- Ce2ZrO6 (P-3m1), (10-10) surface, 13.2 Å film: DFT-PBE mean NN distance 2.165 Å, extent of the slab's atomic coordinates along the surface normal 12.22 Å, minimum interatomic distance 2.003 Å
- Al4 Ga3 P7 (R3m, No. 160), neutral vacancy on the Ga sublattice (site 2 of 3), 42-atom cell, from the pure elements: PET-OMAD-S (machine-learned potential) formation energy 4.4 eV
- Ge1 O4 Si1 (C222₁, No. 20), substitutional N impurity at the O site (site 2 of 2), 1 in 16: HSE06@PBE (remark: doubtful) theoretical largest energy gap near the Fermi level 3.047 eV
- N2 Nb1 Zr1 (P6̄m2, No. 187), (112̄0)-oriented surface, 7.7 Å film: DFT-PBE mean NN distance 2.130 Å, extent of the slab's atomic coordinates along the surface normal 6.162 Å, minimum interatomic distance 2.022 Å
- In1 N2 Sc1, thin (010)-oriented layer, about 9 Å thick: DFT-PBE ionization potential 4.1 eV
- hexagonal H₂CdO₂: HSE06@PBE theoretical largest energy gap near the Fermi level 3.216 eV, theoretical gap between the highest occupied and lowest unoccupied levels 3.216 eV; vs experiment: H2CdO2 (P-3m1): band gap = 4.45 eV (nanostructure, 40 nm, optical absorption)
- Cd2 S1 Se1 (P4/mmm, No. 123), substitutional As impurity at the S site, 12.5% As: DFT-PBEsol (remark: doubtful) DOS near EF (about ±0.4 eV) 0.232 states/eV per atom
- TaNbC, (11-20) film, about 9 Å thick, with V for the outermost Ta: DFT (r2SCAN) theoretical energy band gap 0.0 eV
- Al1 C1 N3 Nb2 Ta1 (Pmm2, No. 25): DFT-PBE theoretical energy band gap 0.0 eV
- Ni1 Pd1 Si2 (Pmm2, No. 25), (110)-oriented surface, 6.8 Å film: DFT (LDA) (remark: doubtful: it includes the strain energy of another functional's geometry) surface energy 1.2 J/m2
- Os (P63/mmc), (10-10) surface, 9.4 Å film: rev-vdW-DF2 vacuum work function 4.8 eV; vs experiment: work function = 5.34 eV (single crystal, (10-10) face)
- As2 In3 P1 (P3m1, No. 156), (112̄0)-oriented surface, 6.4 Å film: DFT-PBEsol conduction band minimum below the vacuum level 4.6 eV
- Mo4 S3 Te5 (Pm, No. 6), free-standing 2D crystal, 2 layers: DFT (LDA) DOS near EF (about ±0.2 eV) 0.352 states/eV per atom
- Au4Ag, (001) film, about 7 Å thick ({110} on the underlying cubic axes): DFT-PBE DOS near EF (about ±0.2 eV) 0.274 states/eV per atom
- wurtzite InN (P63mc), (10-10) surface, 9.2 Å film: DFT (r2SCAN) (remark: doubtful: it includes the strain energy of another functional's geometry) surface energy 1.4 J/m2
- tin(IV) fluoride (SnF₄) (I4/mmm, No. 139), free-standing 2D crystal, 1 layer: DFT (LDA) ionization potential 10.9 eV